* PbRhCl6 (space group R-3m, #166): GGA-PBEsol E_f -0.77 eV per atom
* ScSeH (space group P-6m2, #187): PBE0 calculated VBM–CBM gap 2.16 eV
* InSiS3 (space group P-31m), -1% biaxial strain in the (0001) plane: r2SCAN+D3(BJ) (remark: without LO-TO splitting) highest-frequency Γ mode without LO–TO splitting 593 cm^-1
* Cs2K2BeBi2 (space group R-3m): r2SCAN+D3(BJ) electron effective mass m* 0.25 m_e
* half-Heusler LuPtBi (space group F-43m, #216): GGA-PBEsol (remark: without LO-TO splitting) highest-frequency Γ mode without LO–TO splitting 130 cm^-1
* Pb4CGe3 (space group P-4m2, #115), +3% equibiaxial strain in (001), other strain components zero: GGA-PBEsol DOS near EF (about ±0.2 eV) 0.279 states/eV per atom, energy relative to the unstrained structure 15.64 meV per atom, average of the two in-plane principal stresses (tension taken as positive) 2.787 GPa
* BaAgSi (space group P63/mmc, #194), cell parameters taken from BaCuSi: r²SCAN mean NN distance 2.765 Å, mean Ag-site bond distance (CN = 3) 2.411 Å
* TiRh2Li (space group P4/mmm, #123): r²SCAN mass density 8.093 g cm⁻³, mean NN distance 2.584 Å, unit-cell parameter a 3.029 Å, cell length c 5.828 Å, mean Li-site bond distance (CN = 14) 2.755 Å
* CaAg3Ga2 (space group Cmmm, #65): vdW-DF2 mean atomic volume 22.6 A^3/atom
* GaO (space group Imm2), +0.5% uniaxial strain along [010]: vdW-DF3-opt1 energy relative to the unstrained structure -0.016 meV per atom, tension-positive uniaxial stress 0.458 GPa
* YScInN3 (space group P3m1, #156): r²SCAN frequency of the lowest Γ-point optical mode (negative values denote imaginary frequencies) 106.8 cm^-1, direction-averaged lattice contribution to the thermal conductivity at 300 K 10.03 W/(m·K), κL (⊥ c, 300 K) 11.01 W/(m·K), lattice thermal conductivity parallel to c (300 K) 8.091 W/(m·K), isotropic average of the lattice thermal conductivity tensor at 300 K in the absence of isotopic disorder 10.04 W/(m·K)
* KGeP (space group P3m1): M06-2X calculated VBM–CBM gap 3.45 eV
* 1T-hafnium disulphide: r2SCAN+D3(BJ) (remark: without LO-TO splitting) highest-frequency Γ mode without LO–TO splitting 339 cm^-1 [observed: highest zone-centre phonon 340.2 cm⁻¹ (1T, 300 K, Raman scattering)]
* Sc3In4Si2 (space group P-62m, #189): HSE12s calculated VBM–CBM gap 0.00 eV
* Pd2In3 (space group P-3m1, #164): GGA-PBEsol basal-plane resistivity due to electron-phonon scattering at 300 K 8.002 μΩ cm, phonon-limited electrical resistivity ρc at 300 K 12.44 μΩ cm, electron-phonon coupling constant λ 0.240, conduction-electron mean free path at 300 K 16.65 nm
* K2SrSnS4 (space group I-42m), -4.5% biaxial strain in the (001) plane: SevenNet-0+D3(BJ) (machine-learned potential) mean atomic volume 24.2 A^3/atom
* SrCu2Te2 (space group I4/mmm), +1.2% uniaxial strain along [100]: GGA-PBEsol mean atomic volume 23.6 A^3/atom
* niobium oxide phosphate (space group P4/nmm, #129), (100) in-plane biaxial strain of +0.8%: SevenNet-0+D3(BJ) (machine-learned potential) mean atomic volume 12.5 A^3/atom [observed: unstrained NbPO5 (P4/n): volume 11.97 Å³/atom (298 K, diffraction)]
* magnesium telluride (space group R3m, #160): PET-OMat-S (machine-learned potential) mean atomic volume 34.5 A^3/atom [observed: MgTe (P63mc): volume 33.00 Å³/atom (diffraction)]
* BiN2F5 (space group Immm, #71): PBEsol+D3 (remark: doubtful: it relaxed to a cell whose proportions differ from the given one's by over 8%) E_f -1.38 eV per atom
* RbLaSe2 (space group R-3m, #166): DFT-LDA electron effective mass m* 0.59 m_e
* Y2GeBr2 (space group R-3m): r2SCAN+D3(BJ) E_f -1.83 eV per atom
* BaYCa2Pt (space group P4/mmm, #123): PET-OMat-S (machine-learned potential) Voigt–Reuss–Hill shear modulus 15.17 GPa, isotropic Young's modulus in the Voigt–Reuss–Hill (VRH) scheme 39.12 GPa, elastic modulus C11 51.57 GPa, elastic modulus C12 15.28 GPa, elastic modulus C13 17.79 GPa, elastic modulus C33 79.79 GPa
* InAl2GaP3As (space group Amm2): MACE-MPA-0+D3(BJ) (machine-learned potential) mean atomic volume 22.1 A^3/atom